Computed values

Experiment gives GaSe (hexagonal, P63/mmc) a density of 5.03 g/cm³. At the PBE+D3(BJ) level, GaSe (F-43m) shows a density ρ of 4.340 g cm⁻³, a ⟨d_NN⟩ of 2.644 Å, a unit cell dimension a of 6.106 Å and a minimum nearest-neighbour distance for Ga of 2.644 Å.
At the PBEsol level, CoZn (P-6m2, #187) shows a unit cell dimension a of 2.558 Å, a lattice parameter c of 4.101 Å, a density ρ of 8.884 g cm⁻³, a ⟨d_NN⟩ of 2.527 Å, a d_min(Co–first shell) of 2.527 Å and a d_max from Co to its first coordination shell of 2.558 Å.
According to LDA+U, TiVO4 (Cmmm) has a N(E) within ~0.2 eV of E_F of 0.391 states/eV per atom, a spin polarization near E_F of 100 % and a largest on-site spin moment of 1.099 μB.
In the lab, AgInS2 (R-3m) shows a volume of 19.76 Å³/atom (diffraction). According to PBEsol, AgInS2 (P3m1) has a volume per atom of 24 Å³ per atom.
According to PW91, MgCdZn2O4 (Cm, #8) (uniaxially strained by +3% along [010], zero transverse strain) has a strain energy E_s of 5.974 meV/atom and a uniaxial stress σ (positive in tension) of 4.644 GPa.
According to PBEsol, HfZn2Al (P4/mmm) (remark: without LO-TO splitting) has an ω_max(Γ) of 312 cm⁻¹.
Measurements on ScN (cubic, Fm-3m) find a density of 4.21 g/cm³ (theoretical density). At the PBEsol level, zincblende scandium(III) nitride (F-43m, #216) shows a density ρ of 3.437 g cm⁻³, a ⟨d_NN⟩ of 2.099 Å, a unit cell dimension a of 4.848 Å and a minimum nearest-neighbour distance for Sc of 2.099 Å.
According to PBEsol, NaLiCo2O4 (Pmm2, #25) (remark: without LO-TO splitting) has an ω_max(Γ) of 642 cm⁻¹.
According to r2SCAN, InAl2P3 (Pmm2) (+2% uniaxial strain along [010]) has a d_max from P to its first coordination shell of 2.554 Å and a mean transverse strain ε_trans of -0.531 %.
At the LDA level, GaAlNAs (P3m1, #156) (constrained to the GaAlNP lattice) shows a N(E) within ~0.2 eV of E_F of 0.119 states/eV per atom.
When MgO (Fm-3m) is measured, the band gap is 7.7 eV (direct, optical). According to HSE06@PBE, magnesium monoxide (MgO) has a computed band gap of 6.7 eV.
At the GLLB-SC level, InGaN2 (Cm) (-1.5% uniaxial strain along [010]) shows a directional harmonic mean hole mass ⟨1/m_h*⟩⁻¹ of 0.345 m_0.
According to LDA (VWN), NbWCo6 (P-6m2, #187) ((0001) in-plane biaxial strain of +1.2%) has a computed band gap of 0.0 eV.
According to SevenNet-0 (machine-learned potential), Mg6S2SeTe3 (Cm, #8) has a min. optical phonon freq. at Γ (imag. as negative) of 46.52 cm⁻¹.
According to PBE, a nanosheet of titanium disulphide (TiS2) has a min. optical phonon freq. at Γ (imag. as negative) of 38.41 cm⁻¹.
At the MACE-MPA-0 (machine-learned potential) level, σ-Ta2Al (P42/mnm) (-0.5% uniaxial strain along [110]) shows a strain energy E_s of 0.308 meV/atom and a uniaxial stress σ (positive in tension) of -1.143 GPa.
According to PBEsol, GdMnInO4 (I4mm, #107) has a density ρ of 7.476 g cm⁻³, a ⟨d_NN⟩ of 2.073 Å, a unit cell dimension a of 3.827 Å, a lattice parameter c of 11.86 Å and an average distance from the Mn site to its 4 nearest neighbors of 1.919 Å.
At the PET-MAD-S 1.6 (machine-learned potential) level, MgGePAs (R3m) shows a formation energy from the elements of -0.2 eV per atom.
As measured, ZrO2 (P42/nmc) has a volume of 11.16 Å³/atom (diffraction). At the RPBE level, ZrO2 (P42/nmc) shows a volume per atom of 12 Å³ per atom.
According to r2SCAN, In3P2As (P3m1, #156) has a second-order elastic constant C33 of 122.8 GPa, a second-order elastic constant C44 of 28.34 GPa, a Poisson's ratio ν_H in the Hill approximation of 0.285, an estimated Vickers hardness (empirical correlation) of 4.893 GPa, a polycrystalline P-wave velocity of 4.643 km/s and an aggregate shear-wave velocity V_S of 2.546 km/s.
At the SevenNet-0 (machine-learned potential) level, HfTi2SiO8 (Pmmm, #47) shows a volume per atom of 11 Å³ per atom.
According to PBEsol, Ru2Rh (P-3m1, #164) has a volume per atom of 13 Å³ per atom.
At the WC level, LiRhSc2 (Fm-3m, #225) (remark: without LO-TO splitting) shows an ω_max(Γ) of 399 cm⁻¹.
At the PBE level, La2Ti2O5Te (P4/mmm, #123) (remark: doubtful: it includes the strain energy of another functional's geometry) shows a formation energy from the elements of -2.5 eV per atom.